Computed values

[DFT (PBEsol)] GeO₂ (space group P4₃2₁2, #96): static k value = 5.7 [experimental value: GeO2 (phase not stated): static permittivity = 7.44 (in the basal plane, 298 K, infrared)]
[PBE+D3(BJ)] hexagonal GaN: static k value = 10.5 [experimental value: static permittivity = 9 (300 K)]
[DFT (PBEsol)] half-Heusler TiCoSb (space group F-43m), -1% biaxial strain in the (111) plane: static k value = 30.1
[DFT (PBEsol)] cotunnite-type CaH₂: static k value = 10.7
[DFT (PBE)] chalcopyrite AgGaS2 (space group I-42d), started as I-42d (remark: doubtful): static k value = 10.5 [experimental value: static permittivity = 8.41 (average over crystal directions)]
[DFT (PBEsol)] Li₂CdZnP₂ (space group R3m, #160), +2% biaxial strain in the (0001) plane, other dimensions held (remark: doubtful): static k value = 19.0
[DFT (r2SCAN)] NaBiZr₂O₆ (space group R3, #146), +1% biaxial strain in the (10-10) plane: static k value = 35.2
[DFT (PBEsol)] h-ScN (space group P63/mmc) (remark: doubtful): static k value = 34.6 [experimental value: ScN (Fm-3m): static permittivity = 29.5 (film, spectroscopic ellipsometry)]
[DFT (r2SCAN)] KSrCO3F (space group P-6m2), +1.5% uniaxial strain along [0001]: static k value = 10.1
[DFT (PBE)] cubic double perovskite Ba₂YNbO₆, +0.75% biaxial strain in the (110) plane (remark: doubtful): static k value = 92.6 [experimental value: unstrained Ba2YNbO6 (Fm-3m): static permittivity = 33 (at 1 MHz)]
[DFT (PBEsol)] wurtzite ZnS (space group P6₃mc, #186): static k value = 8.9 [experimental value: ZnS (phase not stated): static permittivity = 8.4 (radar frequency)]
[DFT (r2SCAN)] elpasolite Cs₂LiYCl₆, +2% uniaxial strain along [110], other dimensions held: static k value = 10.7